DFT results

Crystal  Symmetry  System  lab value  Functional  Remark  Result
C₃Si  P-4m2, #115  -  -  PET-OMAD-S (machine-learned potential)  -  shear modulus (Hill average) 245.3 GPa; Young's modulus (Hill average) 565.3 GPa; elastic constant C11 618.6 GPa; elastic constant C12 8.49 GPa; elastic constant C13 131.2 GPa; elastic constant C33 685.3 GPa
Na₂PO₈Br  P3, #143  -  -  SevenNet-0 (machine-learned potential)  without LO-TO splitting  highest zone-center phonon 985 cm-1
In₄S₃Se₃  P2/m, #10  -3% biaxial strain in the (001) plane  -  HSE06+D3(BJ)-ATM  -  theoretical smallest direct gap 0.911 eV
Ba₂TiSi₂O₈  P4bm, #100  +4.5% biaxial strain in the (001) plane  unstrained Ba2TiSi2O8 (P4bm): volume = 14.57 Å³/atom (diffraction)  r²SCAN  -  volume 15.3 Å³/atom
Cr₂Ir₃Cu₃  P-4m2, #115  at 15 GPa  -  PBEsol  -  volume 12.0 Å³/atom
NbCo₂  P-3m1, #164  on the lattice of VCo2  -  LAK  -  density of states at the Fermi level 0.714 states/eV per atom; mean Fermi velocity 4.463 10⁵ m/s; spin polarisation near the Fermi level -39.77 %; largest spin moment on one atom 1.644 μB
Zr₂TiSiO₈  Cmmm, #65  -1% uniaxial strain along [100]  -  PBE  doubtful  hole mass (harmonic mean over directions) 2.020 m_e
Cs₂Au₂Br₃Cl₃  Fmm2, #42  -3.6% biaxial strain in the (100) plane  -  PET-OMAD-S (machine-learned potential)  doubtful: this method may have relaxed the cell to another structure than the given one  volume 29.9 Å³/atom